Benchmark for LaCuNb2O7Br (P4/mmm)

Lattice constant c: measured: 11.706 Å (powder); 11.7 Å (average tetragonal cell) | calculated: r2SCAN 11.71 Å
Néel temperature: measured: 32 K | calculated: r2SCAN 25 K
Lattice constant a: measured: 3.9 Å (average tetragonal cell); 3.899 Å (powder) | calculated: r2SCAN 3.889 Å